DFT results

Task: estimate the DFT (LDA) result for AgNNi₃ in Pm3̄m ((001)-plane biaxial strain: +1.5%).
Answer: net moment 0.00 μB/atom

Q: What does AM05 give for AuLiNi₆Pt₄ in I4/mmm?
A: The net moment is 0.35 μB/atom.

Task: estimate the HISS result for Co₃InMn₂ in Cmmm.
Answer: net moment 2.33 μB/atom

Task: estimate the DFT-PBEsol result for MnNi₅ in Cmmm.
Answer: net moment 0.98 μB/atom

Q: What does optB86b-vdW+U give for GdSnO in P4/nmm?
A: The net moment is 2.34 μB/atom.

Q: What does OFR2 give for Mn2OsSi in Pmmm (-1.2% biaxial strain in the (100) plane) (remark: doubtful)?
A: The net moment is 0.50 μB/atom.

Q: What does DFT-PBEsol give for CoMo3 in C2/m?
A: The net moment is 0.31 μB/atom.

Q: What does DFT-HSE06 give for Co₂FeGa in Fm3̄m (uniaxial [111] strain of -0.75%)?
A: The net moment is 1.55 μB/atom.
In the lab, unstrained Co2FeGa (Fm-3m) shows a saturation moment per atom of 1.26 μB.

Task: estimate the DFT-HSE06 result for KRbCrH5 in Pmmm (remark: not the ground state).
Answer: net moment 0.38 μB/atom

Q: What does DFT-HSE06 give for FeLu₂O₆Zn in R3̄?
A: The net moment is 0.20 μB/atom.

Q: What does WC give for AgNi₂Ru₃ in P3m1?
A: The net moment is 0.09 μB/atom.

Task: estimate the DFT-PBEsol result for 2H-VSe2 in P63/mmc.
Answer: net moment 0.30 μB/atom

Task: estimate the PBEsol+SOC result for MgMnPt₂ in Pmmm (uniaxial [110] strain of +0.75%).
Answer: net moment 0.00 μB/atom

Task: estimate the DFT-HSE06 result for Mn4STe3 in R3m (on the lattice of Zn4STe3).
Answer: net moment 2.50 μB/atom

Task: estimate the DFT-r2SCAN result for Mn₄ScTi in F4̄3m ((111)-plane biaxial strain: -1%) (remark: doubtful).
Answer: net moment 0.58 μB/atom

Task: estimate the TM result for Co₂MnY₂ in Immm.
Answer: net moment 0.69 μB/atom